MnFe$_3$ in Cmmm, cobalt on the manganese site (CoMn), 25% Co doping
functional: LDA (VWN)
remark: doubtful
density of states within about 0.4 eV of the Fermi level: 1.132 states/eV per atom
spin polarisation near the Fermi level: 26.89 %
net spin moment of the cell: 30.82 μB
largest spin moment on one atom: 2.285 μB

Cu$_2$Se in Cmcm
functional: PBEsol+D3(BJ)
density of states within about 0.4 eV of the Fermi level: 0.100 states/eV per atom

TaMoS$_4$ in P$\bar{6}$m2, arsenic on the sulfur site (AsS) (next to 3 Mo), substituted fraction x = 1/36
functional: DFT (LDA)
remark: doubtful
density of states within about 0.4 eV of the Fermi level: 0.392 states/eV per atom

W$_2$AlN in P6$_3$/mmc, neutral tungsten on the aluminum site (WAl), 32 atoms per supercell
functional: DFT-PBEsol
density of states within about 0.4 eV of the Fermi level: 0.613 states/eV per atom

Hf$_3$CN$_2$ in Fmmm
functional: WC
density of states within about 0.4 eV of the Fermi level: 0.226 states/eV per atom

Ni
functional: DFT-PBE
density of states within about 0.4 eV of the Fermi level: 1.496 states/eV per atom
spin polarisation near the Fermi level: -65.77 %
largest spin moment on one atom: 0.648 μB
observed: ordered moment 0.62 μB (for Ni, neutron scattering)

Hf6W6BiSb3 in R3
functional: AM05
density of states within about 0.4 eV of the Fermi level: 0.583 states/eV per atom

CaIn in I4/mmm
functional: DFT-PBEsol
density of states within about 0.4 eV of the Fermi level: 0.460 states/eV per atom

Nb$_3$C$_2$I in P$\bar{3}$m1, tungsten on the niobium site (WNb) (3-fold site), 16.7% W doping
functional: DFT-PBE
density of states within about 0.4 eV of the Fermi level: 0.503 states/eV per atom

BaMg$_2$Zn$_2$Si$_3$ in P$\bar{4}$m2
functional: DFT-PBE
density of states within about 0.4 eV of the Fermi level: 0.159 states/eV per atom

TiCoGe$_2$Si$_2$ in R3m, neutral native titanium interstitial ($\mathrm{Ti_{i}}$), 24 atoms per supercell
functional: DFT-PBE
density of states within about 0.4 eV of the Fermi level: 0.480 states/eV per atom

FeCoB in Fmmm, zinc on the iron site (ZnFe), substituted fraction x = 1/12
functional: DFT-PBEsol
density of states within about 0.4 eV of the Fermi level: 0.876 states/eV per atom
spin polarisation near the Fermi level: -28.47 %
net spin moment of the cell: 29.73 μB
largest spin moment on one atom: 1.821 μB

3R-CaSi2 in R-3m, Sb substituting for Si, under -1.2% of biaxial strain in the (0001) plane, 12.5% Sb
functional: DFT-PBE
density of states within about 0.4 eV of the Fermi level: 0.320 states/eV per atom

ordered Zr$_{0.25}$Ti$_{0.75}$Si$_2$ in C222
functional: DFT-PBE
density of states within about 0.4 eV of the Fermi level: 0.347 states/eV per atom

In$_2$GaN$_2$As in C2, oxygen on the nitrogen site (ON) (next to 2 Ga and 2 In), substituted fraction x = 1/10
functional: DFT-PBEsol
density of states within about 0.4 eV of the Fermi level: 0.115 states/eV per atom

Ba$_2$TaSnO$_6$ in Fm$\bar{3}$m
functional: DFT-PBE
density of states within about 0.4 eV of the Fermi level: 0.175 states/eV per atom
shear modulus (Hill average): 63.89 GPa
Young's modulus (Hill average): 163.3 GPa
highest zone-centre vibration of the computed cell: 740.0 cm⁻¹
Poisson's ratio (Hill average): 0.278
longitudinal speed of sound in a polycrystal: 5.389 km/s